First-principles data

Compound & Symmetry & System & Theory & V/N [A^3/atom] & observed \\
\hline
L12 Rh$_{3}$Ta & - & - & PET-OMAD-S (machine-learned potential) & 14.2 & volume 14.38 Å³/atom (diffraction) \\
Ir$_{2}$Mn & Cmmm, No. 65 & +3.6% uniaxial strain along [010] & SevenNet-l3i5 (machine-learned potential) & 13.6 & - \\
NbLaBa$_{2}$O$_{6}$ & C2/m, No. 12 & - & HSE06 hybrid DFT & 16.0 & volume 15.61 Å³/atom (300 K, diffraction) \\
Fr2RbBiH5F & I4mm & - & N12 & 24.2 & - \\
ordered MgSe$_{0.5}$Te$_{0.5}$ & R3m, No. 160 & - & PET-MAD-S 1.6+D3(BJ) (machine-learned potential) & 29.3 & - \\
ordered Mg$_{0.25}$Cd$_{0.75}$Te & I$\bar{4}$2m, No. 121 & - & r2SCAN meta-GGA & 34.9 & - \\
GaCdAsO & R3m, No. 160 & - & MACE-MPA-0 (machine-learned potential) & 20.1 & - \\
CuPtLa$_{2}$Ge$_{2}$ & P$\bar{6}$m2, No. 187 & - & r2SCAN meta-GGA & 22.7 & - \\